[SevenNet-0 (machine-learned potential)] Co3NiSi8 [Cmmm]: mean atomic volume = 13.0 Å³ per atom
[DFT (PBEsol)] SnAu3 [Pmmn]: mean atomic volume = 18.5 Å³ per atom
[DFT (PBEsol)] TaPdF6 [Fm-3m], at 2 GPa: mean atomic volume = 18.6 Å³ per atom
[DFT (PBEsol)] hexagonal Gd2O2S, +0.75% biaxial strain in the (11-20) plane: mean atomic volume = 16.8 Å³ per atom; vs experiment: unstrained Gd2O2S (P-3m1): volume 17.15 Å³/atom (293 K, diffraction)